According to AM05, fluorite-type cobalt disilicide (Fm-3m) has a volume of 12.4 Å3/atom. Experiment gives it a volume of 12.87 Å³/atom (diffraction).
At the rev-vdW-DF2 level, iridium disulfide (IrS₂) (P4₂/mnm) shows a volume of 17.6 Å3/atom. In experiments on IrS2 (Pnma), the volume is 16.54 Å³/atom (diffraction).
At the DFT-r2SCAN level, Ca₂RhAgGa (Imm2) (in the Ca₂RhCuGa lattice) shows a density of electronic states g(E) within roughly 0.2 eV on either side of the Fermi level of 0.433 states/eV per atom.
According to WC, GaAl3Sb2As2 (Pmm2) has a CBM effective mass of 0.08 m0.
At the r2SCAN+D3(BJ) level, BiSb₃S₄TeSe (Cm) shows a CBM effective mass of 0.42 m0.
At the DFT-r2SCAN level, AgCuF₆ (P312) shows a unit-cell parameter a of 4.851 Å, a volumetric mass density of 5.000 g/cm^3 and a mean nearest-neighbour distance of 1.905 Å.
At the DFT-PBEsol level, SnHf₂SiO₈ (P2/m) shows an E_f of -2.78 eV/atom.
At the DFT-HSE06 level, ScRh₃B₂ (P6/mmm) shows a volume of 12.4 Å3/atom.